orthorhombic perovskite CaCrO3 was studied in r2SCAN+U, where its largest atomic moment equals 1.63 μB, its magnetisation equals 0.00 T and its lead of parallel spins over the best other order equals -16 meV per magnetic atom. Measurements on it find an ordered moment of 1.38 μB (orthorhombic GdFeO3-type perovskite, powder, for Cr, 1.8 K, zero-field muon spin rotation).
perovskite CaMnO3 [Pnma] was studied in r2SCAN, where its largest atomic moment equals 2.41 μB, its magnetisation equals 0.00 T and its lead of parallel spins over the best other order equals -42 meV per magnetic atom. In experiments on it, the ordered moment is 2.75 μB (orthorhombic perovskite, for Mn).
Within revTPSS, Nb2WMn [Fm-3m] (remark: the magnetic order is undecided) is found to have a largest atomic moment of 0.17 μB, a magnetisation of 0.02 T, a size of the spin polarisation at Fermi level of 3 % and a lead of parallel spins over the best other order of 0.0 meV per magnetic atom.
FeSb3O6 [P-1] was studied in r2SCAN+U+rVV10, where its largest atomic moment equals 3.82 μB, its magnetisation equals 0.00 T and its lead of parallel spins over the best other order equals -19 meV per magnetic atom.
Within r2SCAN, Fe2Al2Ge [I4/mmm] is found to have a largest atomic moment of 1.47 μB, a magnetisation of 0.00 T, a size of the spin polarisation at Fermi level of 0.00 % and a lead of parallel spins over the best other order of -64 meV per magnetic atom.
Within r2SCAN+U, YCrNbO6 [Pc] (remark: the magnetic order is undecided) is found to have a largest atomic moment of 2.08 μB, a magnetisation of 0.23 T, a size of the spin polarisation at Fermi level of 100 % and a lead of parallel spins over the best other order of 0.0 meV per magnetic atom.
Within r2SCAN+U, NiSi2O5 [C2/c] (remark: the magnetic order is undecided) is found to have a largest atomic moment of 1.71 μB, a magnetisation of 0.28 T and a lead of parallel spins over the best other order of 0.0 meV per magnetic atom.
CaTiVCoCu [Cmcm] was studied in r2SCAN, where its largest atomic moment equals 1.62 μB, its magnetisation equals 0.15 T and its size of the spin polarisation at Fermi level equals 12 %.
CoGaTaS5 [R3m] was studied in r2SCAN+rVV10 (remark: the magnetic order is undecided), where its largest atomic moment equals 0.32 μB, its magnetisation equals 0.05 T, its size of the spin polarisation at Fermi level equals 65 % and its lead of parallel spins over the best other order equals 0.0 meV per magnetic atom.
TiV2O5 [Cmcm] was studied in r2SCAN+U, where its largest atomic moment equals 1.50 μB, its magnetisation equals 0.00 T and its lead of parallel spins over the best other order equals -15.7 meV per magnetic atom.
MoS2-type ReN2 was studied in r2SCAN, where its largest atomic moment equals 0.26 μB, its magnetisation equals 0.00 T, its size of the spin polarisation at Fermi level equals 0.00 % and its lead of parallel spins over the best other order equals -8 meV per magnetic atom.
Ti7Ge [Cm] was studied in r2SCAN, where its largest atomic moment equals 0.67 μB, its magnetisation equals 0.01 T and its size of the spin polarisation at Fermi level equals 0.00 %.